With r²SCAN, we obtain for MoV2TaO6 (R3, No. 146) (uniaxial strain ε = +1% along [0001]) (remark: doubtful) a mean density of states in a window of roughly ±0.2 eV centred on E_F of 0.405 states/eV per atom, a spin polarization around the Fermi energy of 99.34 % and a maximum local spin moment of 1.795 Bohr magnetons.

With r²SCAN, we obtain for ordered PbS0.875Se0.125 (P2/m, No. 10) a smallest first-neighbour distance of sulfur of 2.978 Å and a d_max from S to its first coordination shell of 3.012 Å.

With PBE+D3, we obtain for ordered AlTe0.5Se0.5 (R3m, No. 160) a theoretical smallest direct gap of 1.223 eV.

With r²SCAN, we obtain for ZrHf2SiO8 (R3m, No. 160) a mean atomic volume of 10 Å^3/atom.

With PBE, we obtain for B20 NiSi (P213, No. 198) (under uniaxial strain of +2% in the [001] direction, other dimensions fixed) a mean density of states in a window of roughly ±0.2 eV centred on E_F of 0.356 states/eV per atom, an E_strained − E_unstrained of 2.863 meV per atom and a σ_uniaxial (tensile > 0) of 4.027 GPa.

Experiment gives ZrBaO3 (Pm-3m) an electronic permittivity of 4. With PBEsol, we obtain for cubic ZrBaO3 (Pm-3m starting model) a minimum optical phonon frequency ω_min at the Γ point (imaginary modes negative) of 88.59 1/cm, an average ε_∞ of 4.934, a polarization-averaged long-wavelength refractive index of 2.221 and a Δn (n_e − n_o) of 0.000.

Calculations on Cd8Ni3Ir3 (C2/m, No. 12) with PBE yield a lattice constant a of 9.458 Å, a unit cell dimension b of 4.341 Å, a lattice constant c of 12.80 Å, a theoretical density of 11.01 g/cm^3, a ⟨d_NN⟩ of 2.669 Å and a lattice parameter β (conventional cell) of 108.5 deg.

Calculations on Hf2NbN3 (I4/mmm) (-1.2% uniaxial strain along [001]) with r²SCAN yield a mean density of states in a window of roughly ±0.2 eV centred on E_F of 0.314 states/eV per atom, an E_strained − E_unstrained of 2.970 meV per atom and a σ_uniaxial (tensile > 0) of -6.971 GPa.

Calculations on TiHfCN (R3m) with LDA yield a mean density of states in a window of roughly ±0.2 eV centred on E_F of 0.300 states/eV per atom and a Fermi-surface average of v_F of 6.602 10⁵ m/s.

With vdW-DF-C09, we obtain for Sr2TiSnO6 (I4/m) (+3% uniaxial strain along [110]) an E_strained − E_unstrained of 8.376 meV per atom and a σ_uniaxial (tensile > 0) of 6.896 GPa.

Calculations on Ga5As3Sb2 (R3m) (+3.6% biaxial strain in the (11-20) plane, other dimensions held) with r²SCAN yield an E_strained − E_unstrained of 29.11 meV per atom and a ⟨σ_∥⟩ (tension positive) of 4.672 GPa.

Calculations on ordered Hf0.25Zr0.75O2 (P-4m2, No. 115) (+0.8% equibiaxial strain in (001)) with r²SCAN yield an electron effective mass of 0.88 m_e.

When SnFe3 (P63/mmc) is measured, the volume is 13.98 Å³/atom (diffraction). With PBEsol, we obtain for SnFe3 (Fm-3m, No. 225) a mean atomic volume of 13 Å^3/atom.

Calculations on Hf2SrBaO6 (Fm-3m, No. 225) with PBEsol yield a theoretical density of 7.976 g/cm^3, a ⟨d_NN⟩ of 2.237 Å, a lattice constant a of 8.265 Å and an average nearest-neighbor distance at the 6-coordinate Hf site of 2.066 Å.

Calculations on SnMg4SiO8 (C2/m, No. 12) with PBEsol yield an electron effective mass of 0.33 m_e.

With LDA, we obtain for Co2P (Fm-3m, No. 225) (+2.25% equibiaxial strain in (001)) a minimum optical phonon frequency ω_min at the Γ point (imaginary modes negative) of 290.7 1/cm.

With MACE-MPA-0 (machine-learned potential), we obtain for Ti2WHfO8 (Cm, No. 8) (remark: without LO-TO splitting) a highest-frequency Γ mode without LO–TO splitting of 787 1/cm.

With PBEsol, we obtain for Hf4AlGa (I422) a mean density of states in a window of roughly ±0.4 eV centred on E_F of 0.947 states/eV per atom.

With HSE06@PBE, we obtain for BiBaO2Br (I4mm, No. 107) (uniaxial strain ε = +2% along [110]) a theoretical smallest direct gap of 3.606 eV.

Calculations on Ti2N2ClBr (Pmm2, No. 25) (-1.5% equibiaxial strain in (001)) with LDA yield a mean atomic volume of 16 Å^3/atom.

Calculations on Hf2SnBaO6 (P4/mmm, No. 123) (at 2 GPa) with rSCAN yield a theoretical smallest direct gap of 3.586 eV.

With LDA, we obtain for ordered Hg0.375Zn0.625S (Pm, No. 6) (uniaxial strain ε = +2% along [010]) a theoretical smallest direct gap of 0.745 eV.

Calculations on NbTa2Si6 (C222, No. 21) with WC yield a mean density of states in a window of roughly ±0.2 eV centred on E_F of 0.374 states/eV per atom.

Calculations on NbZrHf2N4 (P2/m, No. 10) with r²SCAN yield a mean density of states in a window of roughly ±0.2 eV centred on E_F of 0.351 states/eV per atom.

Calculations on SnPN3 (Amm2, No. 38) with PET-OMat-S (machine-learned potential) yield a minimum optical phonon frequency ω_min at the Γ point (imaginary modes negative) of -48.29 1/cm.

In experiments on NbSi2 (P6422), a = 4.8, c = 6.59 Å (C40) and the density is 5.45 g/cm³ (hexagonal). With r²SCAN, we obtain for C40 NbSi2 (P6422) a lattice constant a of 4.794 Å, a lattice constant c of 6.575 Å, a theoretical density of 5.676 g/cm^3, a ⟨d_NN⟩ of 2.574 Å, a smallest first-neighbour distance of silicon of 2.556 Å and a d_max from Si to its first coordination shell of 3.336 Å.

With revPBE, we obtain for β-CdAu (remark: without LO-TO splitting) a highest-frequency Γ mode without LO–TO splitting of 120 1/cm.

Calculations on ZrBr4 (P2/c, No. 13) with GW (G₀W₀@PBE) yield a theoretical energy gap of 4.7 eV.

Calculations on ordered InP0.25As0.75 (R3m, No. 160) with GFN1-xTB (tight binding) yield a G_H of 15.59 GPa, a VRH Young's modulus of 42.80 GPa, a single-crystal elastic constant C11 of 80.67 GPa, a single-crystal elastic constant C12 of 46.13 GPa, a single-crystal elastic constant C13 of 40.77 GPa and a single-crystal elastic constant C33 of 87.37 GPa.

In the lab, ZrGeO4 (I41/a) shows a highest zone-centre phonon of 802 cm⁻¹ (powder, Raman spectroscopy). Calculations on ZrGeO4 (P2/c, No. 13) with rigid-ion Morse (force field) (remark: without LO-TO splitting) yield a highest-frequency Γ mode without LO–TO splitting of 976 1/cm.

With PBE+D3(BJ), we obtain for O1-NiO2 (P-3m1, No. 164) (+0.5% equibiaxial strain in (0001)) (remark: doubtful) an average ε_∞ of 13.28.

Calculations on Ga4CaO7 (C2/c, No. 15) (under uniaxial strain of -3% in the [001] direction, other dimensions fixed) with HSE06@PBE yield a theoretical energy gap of 4.2 eV.